First-principles data

| Crystal | Space group | Case | Theory | Result | expt. |
|---|---|---|---|---|---|
| cubic InTlH6 | #225 | - | SevenNet-0 (machine-learned potential) | K0 51 GPa | - |
| orthorhombic Br3F | #36 | at 2 GPa | HSE06+D3 | lattice parameter along the a axis 6.729 Å; b lattice parameter 8.257 Å; cell parameter along the c axis 7.356 Å; ρ_calc 4.205 g/cm^3; mean distance to the closest neighbouring atom 2.102 Å; d_min(Br–first shell) 1.865 Å | - |
| LiZrPdAl | P-43m | - | PBEsol | mean density of states in a window of roughly ±0.4 eV centred on EF 0.300 states/eV per atom; relative energy E_rel (reference: F-43m ordering) 136.5 meV per atom | - |
| monoclinic NiGe2P3 | #8 | - | LDA | mean density of states in a window of roughly ±0.4 eV centred on EF 0.267 states/eV per atom | - |
| bromoform (CHBr3) | #173 | at 1.5 GPa | HSE06+D3 | calculated VBM–CBM gap 5.03 eV | - |
| orthorhombic Ag3Al5 | #47 | on the lattice of Ag3Sn5 | r2SCAN | mean distance to the closest neighbouring atom 2.981 Å; mean bond length between the Al site and its 12 nearest neighbours 3.255 Å | - |
| monoclinic CuZnGaSe3 | #9 | - | PET-OMat-S (machine-learned potential) | K0 58 GPa | - |
| tetragonal LiAgAl2Se4 | #121 | - | HSE03 | me* 0.22 mₑ | - |
| hexagonal Mn3Ge | #194 | at 12 GPa | r2SCAN | mean density of states in a window of roughly ±0.2 eV centred on EF 0.667 states/eV per atom; near-EF spin polarization -23.06 %; maximum site-projected spin moment 1.794 μ_B | Mn3Ge (P63/mmc): ordered moment 2.5 μB (for Mn, roughly, at 100 K, by neutron diffraction, on a powder) |
| hexagonal Hf3Rh2CoAl3 | #189 | - | MS-B86bl | mean density of states in a window of roughly ±0.2 eV centred on EF 0.662 states/eV per atom | - |
| rhombohedral TaIr3 | #166 | - | r2SCAN | ρ_calc 21.23 g/cm^3; mean distance to the closest neighbouring atom 2.724 Å; lattice parameter along the a axis 5.532 Å; cell parameter along the c axis 20.12 Å; minimum nearest-neighbour distance for Ir 2.715 Å | TaIr3 (Pm-3m): density 20.6 g/cm³ (approximate) |
| tetragonal Pr2Fe2O3Se2 | #139 | +1.5% biaxial strain in the (001) plane | HSE06 | net magnetic moment μ 1.33 μB/atom | - |